Calculated properties

Ziman's formula (on r2SCAN's electron-phonon coupling, with PBEsol's spin-orbit correction) run on ordered TaW0.5Mo1.5 (Amm2) finished: phonon-limited TCR at room temperature (r2SCAN, including any SOC correction) = 0.375 % per K
r2SCAN meta-GGA run on BaGeTeO6 (P312), (2-1-12) slab finished: ionization potential (IP) = 6.57 eV
HSE06 hybrid DFT run on CsRb3Mg2I8 (Pm) finished: computed direct band gap = 4.58 eV, computed energy gap including spin-orbit interaction = 4.35 eV
r2SCAN meta-GGA run on Ga9ON7 (P3m1), (0001) slab finished: γ_surf = 0.33 J/m^2
r2SCAN meta-GGA run on Ti4Ag9C3 (R-3m) finished: density = 8.29 g cm⁻³, energy above the convex hull of competing phases = 46 meV/atom, cohesive energy of the solid = 4.58 eV per atom, N(EF) = 0.36 per eV per atom
r2SCAN meta-GGA run on half-Heusler ScNiSb (F-43m) finished: bulk modulus B = 113 GPa
r2SCAN+rVV10 run on defect chalcopyrite HgGa2S4 finished: computed band gap = 2.07 eV; vs measured: band gap = 2.84 eV (defect chalcopyrite, 298 K)
r2SCAN meta-GGA run on ScHf2ZrOs4 (I4/mmm), (321) slab finished: γ_surf = 2.98 J/m^2
r2SCAN meta-GGA run on Al4Zr3O12 (P4/nbm), temperature: 300 finished: c-axis lattice thermal conductivity at room temperature from the Boltzmann transport equation with r2SCAN = 7.23 W/m·K
phonons alone in r2SCAN, at 300 K run on Ti6Be2C7 (R-3m) finished: electron MFP at room temperature from r²SCAN = 22.7 nm
G0W0@HSE06, with spin-orbit coupling where it matters, at 300 K run on RhIrSe3 (R-3), start: HSE06, carriers: holes finished: valence-band density of states mass from G₀W₀ = 0.47 m₀
G0W0@r2SCAN (with r2SCAN's spin-orbit coupling added) run on Sr(BrO3)2 (P21) finished: computed Eg^dir (G0W0+SOC) = 7.00 eV, computed Eg,dir − Eg (G0W0+SOC) = 0.00 eV
r2SCAN meta-GGA run on Cs3CuSiTe4 (P21/c) finished: formation enthalpy = -0.75 eV per atom
r2SCAN meta-GGA run on Li8Cu3AlSi4 (P-43m) finished: lowest plasma energy Ep over electric-field directions = 4.98 eV, principal plasma energy ratio ħω_p,mid/ħω_p,max = 1, solar absorptivity of a planar surface = 46 %, visible light transmittance of a film 10 nm thick = 52 %, plasmonic figure of merit −ε′/ε″ at 633 nm = 0.00, R(633 nm) = 20 %
Boltzmann equation in r2SCAN run on Sr3Au2Al2O5 (I213), temperature: 300 finished: BTE-calculated mean phonon thermal conductivity κph at room temperature using the r²SCAN functional = 0.79 W/m·K, lowest principal lattice thermal conductivity at room temperature from the phonon Boltzmann equation with r2SCAN force constants = 0.79 W/m·K, r2SCAN Boltzmann-transport lattice thermal conductivity anisotropy (highest/lowest direction) at room temperature = 1.00, mean relative phonon linewidth at room temperature (r2SCAN) = 5.7 %, proportion of κL due to wave-like phonon tunnelling at room temperature (Boltzmann equation, r2SCAN) = 49.00 %
r2SCAN meta-GGA run on zinc-blende CuI finished: V/N = 27.3 Å³ per atom; vs measured: volume = 29.08 Å³/atom (diffraction)